PbCdSnTe3(100) [Imm2], 4.4-Å-thick slab / DFT (r2SCAN) / surface energy: 0.19 J/m²
cubic inverse perovskite Ca3GeO, substitutional Pb on the Ca site (Pb_Ca), site fraction 1/21 / hybrid DFT (HSE06) / theoretical widest gap near the Fermi level: 0.768 eV / theoretical gap between filled and empty levels: 0.768 eV [measured: undoped Ca3GeO (Imma): band gap 0.8 eV (powder, diffuse reflectance)]
RbGeVCl6(11-20) [P312], 6.5-Å-thick slab / DFT (r2SCAN) / ionization potential: 6.11 eV
Rh2Au3Zn4(11-20) [P-3m1], 8.6-Å-thick slab / r2SCAN+SOC / work function: 4.79 eV
Sc5Ir4In(101) [P4/mmm], 9.2-Å-thick slab / HSE12 (remark: doubtful: it includes the strain energy of another functional's geometry) / surface energy: 2.14 J/m²
Ni5Si [Pmmn] / r2SCAN+rVV10 / formation energy: -0.26 eV per atom
ordered Cs0.2Rb0.8I(100) [Immm], 7.8-Å-thick slab / optB88-vdW / electron affinity: 2.20 eV
Cs2MgBr4 [I4/mmm], (100) surface, 13.4 Å film / r2SCAN+SOC / theoretical smallest direct gap: 4.266 eV
Ca2CdPAs [Cmc21] / hybrid DFT (HSE06) / theoretical band gap: 1.82 eV
ScZrRuIr(110) [F-43m], 6.8-Å-thick slab / r2SCAN+SOC / surface energy: 2.23 J/m²
ZnWO4, thin film exposing the (001) face, ~8 Å thick ({101} of the parent tetragonal lattice) / hybrid DFT (HSE06) / electron affinity: 4.71 eV
KVS2O8 [R-3], neutral O self-interstitial (O_i), 36-atom supercell, referenced to the pure elements / DFT (r2SCAN) (remark: doubtful: it includes the strain energy of another functional's geometry) / formation energy: 0.33 eV
ordered NiSe0.5S1.5, neutral Se vacancy (V_Se) in a sheet, supercell size: 36 atoms / hybrid DFT (HSE06) / theoretical widest gap near the Fermi level: 0.633 eV / theoretical gap between filled and empty levels: 0.633 eV
Cs2SnCl2I2(100) [I4/mmm], 11.1-Å-thick slab / PBEsol+D3 / electron affinity: 2.89 eV
Pd2Au2Bi(100) [P4/mbm], 3.6-Å-thick slab / r2SCAN+SOC / work function: 4.73 eV
NaPdPS4 [Fmmm], neutral P on the S site (P_S), supercell size: 28 atoms / MS2 / net spin moment of the cell: 1 μB / largest spin moment on one atom: 0.275 μB
PbSnS2 [C2/m], (010) surface, 8.2 Å film / DFT (PBEsol) (remark: doubtful: the cells may differ in a second way, such as a distortion that only some of them made, so their differences needn't come from the stated change) / electron affinity: 3.51 eV
Mg2PbMnO6 [R3], Sb substituting for Mg (site 1 of 2), 1 in 8 / LDA+U / theoretical widest gap near the Fermi level: 0.505 eV / theoretical gap between filled and empty levels: 0.000 eV
Mg2CdS2Se [Cmc21] / r2SCAN+D4 / hole mass (harmonic mean over directions): 0.691 m_e
InAl3P4 [Cm] / PBEsol+D3(BJ) (remark: doubtful: it includes the strain energy of another functional's geometry) / formation energy: -0.40 eV per atom
BaZnO2 [P3121] / HISS / bulk modulus: 99 GPa
Cu2Al3 [P-3m1], Ir substituting for Al (11-fold site), 1 in 18 / DFT (PBEsol) (remark: doubtful) / substitution energy: -1.36 eV
K3BAs2(110) [C2/c], 12.6-Å-thick slab / DFT (PBEsol) / electron affinity: 1.65 eV
MnFe2PdCo2 [P2/m] / PBEsol+DMFT / largest lasting moment of a d shell in the paramagnet: 3.762 μB / largest instantaneous moment of a d shell: 3.877 μB